Computed values

Q: What does PBE0@PBE give for the (001) surface of KAgSiO3 [C2/c] (7.5 Å film)?
A: The calculated direct band gap is 4.689 eV.

Task: estimate the AM05 result for the NbYO₄ (001) surface [P2/c] (slab thickness = 10.5 Å).
Answer: calculated direct band gap 3.465 eV
In the lab, bulk NbYO4 (C2/c) shows an optical gap of 4.4 eV (luminescence excitation spectrum).

Task: estimate the LDA result for the GaAuTe₂ (112̄0) surface [P3m1] (slab thickness = 8.8 Å).
Answer: calculated direct band gap 0.924 eV

Task: estimate the HSE06@PBE result for ordered In₀.₅Al₀.₅N [P3m1].
Answer: calculated direct band gap 2.052 eV
In experiments on In0.5Al0.5N (alloy, wurtzite, P63mc), the optical gap is 2.56 eV (film, sputtered on sapphire, degenerate n-type 10^20-10^21 cm-3, Burstein-Moss shifted).

Q: What does LDA give for the Bi₃SbS₂Te₄ (010) surface [Cm] (slab thickness = 6.3 Å)?
A: The calculated direct band gap is 0.586 eV.

Task: estimate the PBE result for the (001) surface of SnGe5 [C2/m] (10.7 Å film, hydrogen-capped).
Answer: calculated direct band gap 0.510 eV

Q: What does r²SCAN+rVV10 give for a sheet of MoSTe [R3m] (thickness 1 layer)?
A: The calculated direct band gap is 1.515 eV.

Task: estimate the LDA result for ordered Sc₀.₅Ga₀.₅N [P3m1].
Answer: calculated direct band gap 2.266 eV

Task: estimate the WC result for the NbLiO₃ (001) surface [C2/c] (slab thickness = 4.9 Å).
Answer: calculated direct band gap 2.960 eV
In experiments on bulk NbLiO3 (R3c), the smallest direct gap is 4.3 eV (single crystal, 298 K, direct transition).

Q: What does PBE+D3(BJ) give for a sheet of WSSe [R3m] (1 layer)?
A: The calculated direct band gap is 1.818 eV.
Experimentally, WSSe (alloy, P63/mmc) has an optical gap of 1.77 eV (1 layer, micro-photoluminescence peak).

Q: What does HSEsol give for 4H-SiC?
A: The calculated direct band gap is 4.322 eV.
When SiC (cubic, F-43m) is measured, the smallest direct gap is 6.0 eV (300 K).

Q: What does PBE+D4 give for ordered Mg₀.₅Zn₀.₅Se [P3m1]?
A: The calculated direct band gap is 1.659 eV.